Simulation summary

SCAN+rVV10 predicts that orthorhombic SnSi₅C₂ in Pmm2, #25 has a formation energy per atom of 0.56 eV atom⁻¹.
DD-PBE0 gives monoclinic C₈H₁₈N₄O₆ in P2₁/c, #14 (at a pressure of 0.5 GPa) a theoretical band gap of 7.37 eV.
r2SCAN meta-GGA gives triclinic In₃Sc₃Sb₂S₄ in P1̄, #2 a volume of 24.5 A^3/atom.
DFT (PBEsol) predicts that orthorhombic BaGe₃S₄ in Cmmm, #65 has a bulk modulus B_0 of 63 GPa.
HSE06 hybrid DFT gives monoclinic PtTiTaSe₆ in Cm, #8 a theoretical band gap of 0.00 eV.
r2SCAN meta-GGA gives tetragonal lanthanum strontium aluminate in I4mm, #107 a unit cell dimension a of 3.766 Å, a unit-cell edge length c of 12.51 Å, a theoretical density of 5.943 g cm⁻³ and an average nearest-neighbor distance of 2.089 Å. In experiments on SrLaAlO4 (tetragonal, I4/mmm), the density is 5.93 g/cm³.
r2SCAN meta-GGA gives rhombohedral Al₄CuCo₂ in R3̄m, #166 a theoretical density of 5.313 g cm⁻³, an average nearest-neighbor distance of 2.403 Å, a unit cell dimension a of 4.048 Å, a unit-cell edge length c of 19.12 Å and an average nearest-neighbor distance at the 11-coordinate Co site of 2.543 Å.
DFT (PBEsol) gives monoclinic SnGePb₄ in Cm, #8 (-3% uniaxial strain parallel to [010]) an electronic density of states near the Fermi level (within about 0.2 eV) of 0.223 states/eV per atom, a strain energy E_s of 3.493 meV per atom and a σ (uniaxial, tension positive) of -1.020 GPa.
SevenNet-0 (machine-learned potential) predicts that rhombohedral Ti₂MgC in R3̄m, #166 (applied [112̄0]–[0001] shear of +5.4%) has a strain energy E_s of 3.304 meV per atom and a τ of 1.269 GPa.
HSE06 hybrid DFT gives Cs2Rh2NiS4 in Cmme (-2.4% biaxial strain in the (001) plane, other dimensions held) a theoretical lowest direct band-gap energy E_dir of 0.668 eV.
PET-OMat-S (machine-learned potential) predicts that tetragonal Ga₂In₂PSb₃ in P4̄m2, #115 (at the lattice parameters of In₂Al₂PSb₃) has a bulk modulus B_0 of 44 GPa.
r2SCAN+D3(BJ) predicts that triclinic C₁₀H₇N₃ in P1̄, #2 has a volume of 10.1 A^3/atom. Experimentally, it has a volume of 10.36 Å³/atom (114 K, diffraction).